MgTi2Sn (P4/mmm), on the lattice of MgSc2Sn | DFT-LDA (remark: doubtful) | density of states within about 0.2 eV of the Fermi level: 1.310 states/eV per atom | mean Fermi velocity: 2.321 10⁵ m/s | largest spin moment on one atom: 0.000 μB
tetragonal CrMn$_{2}$Ni (#123) | optPBE-vdW (remark: doubtful) | density of states within about 0.2 eV of the Fermi level: 0.902 states/eV per atom | mean Fermi velocity: 2.147 10⁵ m/s | spin polarisation near the Fermi level: -48.44 % | largest spin moment on one atom: 2.704 μB
Sr3Ti2ZrO9 (P-3m1) | rigid-ion Morse (force field) | bulk modulus: 170 GPa
cubic HfFeIrIn (#216), +2.4% biaxial strain in the (110) plane | r2SCAN meta-GGA | density: 13.67 g/cm³ | mean distance to the nearest neighbour: 2.733 Å | shortest distance from Fe to its first shell of neighbours: 2.729 Å | longest distance from Fe to its first shell of neighbours: 2.821 Å | strain normal to the (110) plane: -1.686 %
tetragonal ordered Mg$_{0.5}$Cd$_{0.5}$Te (#122) | DFT (PBEsol) (remark: without LO-TO splitting) | highest zone-center phonon frequency: 256 cm-1
La2Ga2TeSe3 (Pm) | PET-OMat-S (machine-learned potential) | formation energy: -1.33 eV/atom
layered LiCrO$_{2}$ (#166) | LAK | largest spin moment on one atom: 2.874 μB; vs expt.: ordered moment = 2.68 μB (for Cr, give or take 0.13)
orthorhombic Cu$_{3}$TaSe$_{2}$Te$_{2}$ (#35) | DFT (PBEsol) | shear modulus (Hill average): 24.38 GPa | Young's modulus (Hill average): 60.35 GPa | Poisson's ratio (Hill average): 0.238 | longitudinal speed of sound in a polycrystal: 3.205 km/s | transverse speed of sound in a polycrystal: 1.880 km/s
Ti4ZnPt (Cmmm) | r2SCAN meta-GGA | density of states within about 0.4 eV of the Fermi level: 0.772 states/eV per atom | highest zone-centre vibration of the computed cell: 316.8 cm⁻¹ | energy of mixing from Ti2Pt and Ti2Zn in the I4/mmm structure: 3.226 meV/atom
rhombohedral Ca$_{2}$Co$_{3}$Au (#166) | HISS | computed band gap: 0.00 eV
MgZnCd5Te7 (Cm), at 1 GPa | HSE06 hybrid DFT | lattice constant a: 32.53 Å | lattice constant b: 4.552 Å | lattice constant c: 6.432 Å | density: 5.496 g/cm³ | mean distance to the nearest neighbour: 2.756 Å | shortest distance from Cd to its first shell of neighbours: 2.810 Å
Mg2Cd2STe3 (Cm), at 0.5 GPa | HSEsol | volume: 30.3 Å³/atom
monoclinic KCP (#9) | TM | formation energy: 0.52 eV/atom
tetragonal MnCuZn$_{6}$ (#123) | r2SCAN meta-GGA | volume: 13.5 Å³/atom
SiBr4 (I-42m), at 2 GPa | HSE06+D3 | lowest optical phonon at the zone centre (negative if imaginary): 52.93 cm⁻¹
hexagonal IrZn$_{2}$Ge (#194) | HSE06 hybrid DFT | density of states within about 0.2 eV of the Fermi level: 0.157 states/eV per atom